First-principles data

Q: What does r²SCAN+rVV10 give for NiSSb (space group P213)?
A: The mass density is 6.84 g/cm3, the E_coh per atom is 3.97 eV/atom and the density of states at the Fermi level is 0.40 per eV per atom.
In experiments on it, the density is 6.65 g/cm³ (ullmannite).

Task: estimate the G0W0 from r²SCAN result for defect chalcopyrite Ga2Se4Zn.
Answer: computed G0W0 band gap 2.95 eV
When it is measured, the band gap is 2.2 eV (defect chalcopyrite, 298 K, approximate).

Q: What does r²SCAN+rVV10 give for the (331) face of IrRa2 (space group Fm-3m)?
A: The vacuum work function is 2.36 eV.

Q: What does DFT-r2SCAN give for NbNi6Al (space group Fm-3m)?
A: The mass density is 8.52 g/cm3, the energy relative to the most stable decomposition products is 34 meV/atom, the E_coh per atom is 5.07 eV/atom and the density of states at the Fermi level is 0.17 per eV per atom.

Q: What does r²SCAN+rVV10 give for the (010) face of Cu2S4SiTl2 (space group Ccce)?
A: The E_vac − E_VBM (semilocal DFT) is 3.70 eV and the electron affinity (semilocal DFT) is 2.65 eV.

Q: What does DFT-r2SCAN give for AgFSSr (space group Cmme)?
A: The computed band gap is 2.29 eV.

Q: What does DFT-PBE give for B2Co2Y (space group I4/mmm)?
A: The volume is 11.9 Å³/atom.
Experimentally, B2Co2Y (I4/mmm) has a volume of 11.84 Å³/atom (diffraction).

Task: estimate the DFT-r2SCAN result for an interstitial H atom in Al2Ni3Si (space group Cmcm).
Answer: binding energy for single-H insertion -0.98 eV, change in cell volume induced by one extra hydrogen atom 3.5 Å^3 and ΔM_tot of the cell on adding one H atom 0.00 Bohr magnetons

Task: estimate the DFT-r2SCAN result for Bi2PPbPd4 (space group Imm2).
Answer: formation enthalpy -0.33 eV/atom

Task: estimate the r²SCAN+rVV10 result for (NH4)2Zn2P6O18·8H2O (space group P-1).
Answer: formation enthalpy -1.51 eV/atom

Task: estimate the DFT-r2SCAN result for LaNbSi (space group P4/nmm).
Answer: maximum local magnetic moment 0.21 Bohr magnetons and magnitude of the spin polarisation P at the Fermi energy 42 %

Task: estimate the DFT-r2SCAN result for Sr4Al6O12Te (space group I-43m).
Answer: mass density 3.33 g/cm3, energy relative to the most stable decomposition products -14 meV/atom and E_coh per atom 6.06 eV/atom

Task: estimate the r²SCAN+rVV10 result for HSbZr (space group P4/nmm).
Answer: mass density 7.53 g/cm3, energy relative to the most stable decomposition products 109 meV/atom, E_coh per atom 4.37 eV/atom and density of states at the Fermi level 0.26 per eV per atom

Task: estimate the DFT-r2SCAN result for CoCuSnTi (space group F-43m).
Answer: magnetic moment per atom 0.00 μB per atom

Task: estimate the r²SCAN+rVV10 result for the (310) face of La4Pb (space group I4/m).
Answer: vacuum work function 3.03 eV

Task: estimate the r²SCAN+rVV10 result for KPSr (space group Pnma).
Answer: formation enthalpy -0.93 eV/atom